With r2SCAN, we obtain for YSeH (P-6m2, no. 187) (+2.4% uniaxial strain along [11-20]) a mean atomic volume of 16.9 Å³/atom.
With PBEsol, we obtain for B1 rubidium chloride a mean atomic volume of 35.1 Å³/atom. When it is measured, the volume is 35.63 Å³/atom (diffraction).